Hole mobility at 300 K, by material and method

alpha-SnS (Pnma). Measurements give 90 cm²/(V s) (295 K) and 7.32 cm²/(V s) (polycrystal, 9e+14 carriers per cm³, 295 K, Hall mobility, van der Pauw Hall effect). Calculations give 35.55 cm²/(V s) with PBEsol on HSE06 bands + spin-orbit coupling.

RuGa2 (Fddd). In the lab it is 129 cm²/(V s) (polycrystal, 95% dense, 1.1e+18 carriers per cm³, 300 K, Hall mobility, Hall effect). Calculations give 692.5 cm²/(V s) with PBEsol on HSE06 bands + spin-orbit coupling.

wurtzite CdSe (P63mc). Measurements give 50 cm²/(V s) (300 K), 75 cm²/(V s) (300 K) and 40 cm²/(V s) (300 K, Hall mobility, Hall effect). Calculations give 38.1 cm²/(V s) with PBEsol on HSE06 bands + spin-orbit coupling.

wurtzite-stannite Cu2CdGeS4 (Pmn21). Experiment gives 15 cm²/(V s) (single crystal, 290 K, Hall mobility, Hall effect). Calculations give 40 cm²/(V s) with AMSET without the carriers' screening of phonons (r²SCAN's bands fitted to HSE06's, with spin-orbit coupling).

SnS (Pnma). Measurements give 90 cm²/(V s) (orthorhombic, distorted NaCl, 300 K) and 7.32 cm²/(V s) (polycrystal, 9e+14 carriers per cm³, 295 K, Hall mobility, van der Pauw Hall effect). Calculations give 264 cm²/(V s) with PBEsol on HSE06 bands + spin-orbit coupling.

zinc-blende InP. Measurements give 150 cm²/(V s) (cubic, 300 K), 200 cm²/(V s) (300 K, handbook's upper value for pure samples) and 155 cm²/(V s). Calculations give 168.1 cm²/(V s) with PBEsol on HSE06 bands + spin-orbit coupling.

CdGeP2 chalcopyrite. Measurements give 25 cm²/(V s) (295 K). Calculations give 400 cm²/(V s) with AMSET without the carriers' screening of phonons (r²SCAN's bands fitted to HSE06's, with spin-orbit coupling).

tetragonal TlInTe2 (I4/mcm). Experiment gives 600 cm²/(V s). Calculations give 33 cm²/(V s) with AMSET without the carriers' screening of phonons (r²SCAN's bands fitted to HSE06's, with spin-orbit coupling).